Simulation summary

Formula; Symmetry; Case; Method; Remark; Result; experimental value
FeCN2; #194; (11-20) slab, d_slab = 7.6 Å; HISS; not the ground state; largest spin moment on one atom 3.541 μB; -
Sn3Pb5S2Se4Te2; #139; -; DFT-PBEsol; -; "density of states within about 0.4 eV of the Fermi level 0.096 states/eV per atom; highest zone-centre vibration of the computed cell 206.9 cm⁻¹"; -
FeCoNi2; P-3m1; (10-10) surface, 6.4 Å film; DFT-HSE06; doubtful: it includes the strain energy of another functional's geometry; surface energy 1.54 J/m²; -
Ge7S3SeTe3; #1; neutral S interstitial, 70 atoms per supercell; DFT-PBEsol; -; largest shift of a host atom 1.002 Å; -
CaSnN2; R-3m; neutral Ca-on-Sn antisite, 28-atom cell; DFT-r2SCAN; -; "calculated widest gap near the Fermi level 2.146 eV; calculated gap between filled and empty levels 0.000 eV"; undoped CaSnN2 (R-3m): band gap = 2.3 eV (UV-vis diffuse reflectance)
Zr2Pd2Au; Cmcm; (001) surface, 9.7 Å film; DFT-PBEsol; -; surface energy 1.61 J/m²; -
Ti7C2N5; #166; -; PET-OMat-S (machine-learned potential); -; bulk modulus 260 GPa; -
La4AgIn; #123; (110) slab, d_slab = 11.1 Å; DFT-HSE06; -; work function 3.02 eV; -
Sr6TeS4Se; #12; -; DFT-PBEsol; doubtful; mean electron effective mass 0.40 electron masses; -
Ag3GaAl2; #59; neutral H interstitial, 24 atoms per supercell; DFT-r2SCAN; -; largest shift of a host atom 0.184 Å; -
YPdNiIn; #216; -; r2SCAN+rVV10; -; volume 17.9 Å³ per atom; -
Bi2STeI2; -; neutral Bi vacancy (next to 3 I, 2 S and 1 Te) in a sheet, 36 atoms per supercell; DFT-HSE06; doubtful; electron affinity 5.00 eV; -